r2SCAN+rVV10 predicts that LiPbCl3 (Pnma) has a magnetic moment of 0.0 μ_B/atom.

PBE predicts that AcPt3B (P4mm) has a mass density of 15.40 g cm⁻³, a formation energy with respect to competing phases of -10 meV atom⁻¹, an energy of cohesion of 6.13 eV/atom and a density of states at the Fermi level of 0.12 per eV per atom.

PBE predicts that La4Ni3Zn5 (Pm) has a shear modulus of elasticity of 16.2 GPa and a tensile modulus of 45 GPa.

r²SCAN gives Mo3O3Cl11 (Cm) a mass density of 2.60 g cm⁻³, a formation energy with respect to competing phases of 15 meV atom⁻¹, an energy of cohesion of 3.61 eV/atom and a density of states at the Fermi level of 0.50 per eV per atom.

r2SCAN+U gives Ni5F12 (P312) a volume of 11 Å³ per atom.

HSE06 with spin-orbit coupling gives CuGaSiSe4 (I-4) a theoretical E_g of 2.5 eV.

r²SCAN gives Rb2MnCoH6 (I4/mmm) a volume of 13 Å³ per atom.

r2SCAN+U gives Rb3CoF6 (Fm-3m) (without spin polarization) a volume of 18 Å³ per atom.

HSE06 gives BiTaO4 (P2_12_12) a ΔE_f of -2.1 eV/atom.

PBE predicts that ThTiB4 (Cmmm) has a volume of 11 Å³ per atom.

r2SCAN+U gives α-NaVO3 a volume of 14 Å³ per atom. In the lab, NaVO3 (Cc) shows a volume of 13.74 Å³/atom (diffraction).

GW (G0W0@HSE06) predicts that Na2PdH4 (I4/mmm) (start: HSE06) has a theoretical E_g of 4.7 eV.

PBE gives ThCr2Si2-type SmIr2Si2 a mass density of 11.57 g cm⁻³, a formation energy with respect to competing phases of -97 meV atom⁻¹ and a density of states at the Fermi level of 0.42 per eV per atom.

r²SCAN predicts that YZnGa (P6_3mc) has a shear modulus of elasticity of 64 GPa and a tensile modulus of 152 GPa.

r²SCAN gives Rb2FeO3 (Cmcm) a ΔE_f of -1.6 eV/atom.

r2SCAN+rVV10 predicts that Pd3Br2Cl4 (C2/m) has a ΔE_f of -0.6 eV/atom.

r2SCAN+rVV10 gives PtBi2 (C2/m) a theoretical E_g of 0.0 eV. In experiments on PtBi2 (β, Pa-3), the band gap is 0 eV (a metal, no gap).

r2SCAN+U gives Li2Co2(PO4)(P2O7) (P1) a volume of 12 Å³ per atom.

r2SCAN+rVV10 gives Rb2Ag2SiTe4 (P2/c) a ΔE_f of -0.6 eV/atom.

r²SCAN gives BaLa2ZnS5 (I4/mcm) a magnetic moment of 0.0 μ_B/atom.

a Pourbaix diagram (r2SCAN, with tabulated energies of ions and oxides) predicts that K2Pd3Te4 (Fmmm) has a peak proportion of atoms other than oxygen and hydrogen passing into solution or the gas phase in the −0.7 to 0.7 V window at pH 1 of 60 %, a PBR based on oxygen-containing solid products at the largest decomposition driving force (pH 1, −0.7 to 0.7 V) of 0.0 and a worst-case Pourbaix instability (pH = 1, E = −0.7 to 0.7 V) of 0.62 eV/atom.

the RPA on formation and cohesion (on PBEsol's orbitals) gives NbBe3 (R-3m) an energy of formation from the elements within the RPA of -0.24 eV/atom.

r2SCAN+rVV10 predicts that SrMn2P2 (I4/mmm) has a mass density of 4.44 g cm⁻³, a formation energy with respect to competing phases of -146 meV atom⁻¹ and an energy of cohesion of 4.19 eV/atom.

r²SCAN gives CaMg2CdS4 (Pmn2_1) a mass density of 2.71 g cm⁻³, a formation energy with respect to competing phases of 97 meV atom⁻¹ and an energy of cohesion of 3.86 eV/atom.

PBE predicts that CaLa2As2I2 (R-3m) has a ΔE_f of -1.5 eV/atom.

r²SCAN gives HP-LaPtSn a K_0 of 101 GPa.

r²SCAN predicts that anti-ReO3 Cu3N has a magnetic moment of 0.0 μ_B/atom.

r²SCAN predicts that TaRe2B6 (R-3m) has a shear modulus of elasticity of 265.1 GPa and a tensile modulus of 627 GPa.

r2SCAN+U gives Cu4Mn3O8 (I4/mmm) a magnetic moment of 0.6 μ_B/atom.

r2SCAN+rVV10 gives Tl4CuO2I2 (Fmmm) a volume of 28 Å³ per atom.

r2SCAN+rVV10 gives NaFe4S4 (Cm) a ΔE_f of -0.6 eV/atom.

r²SCAN gives RhO2 (P42/mnm) (remark: the magnetic order is undecided) a highest magnetic moment on any atom of 0.32 μB, a magnetisation μ_0M of 0.26 T, a modulus of the electron spin polarization P(E_F) of 21 % and a min(E_non-FM) − E_FM of 0.0 meV per magnetic atom.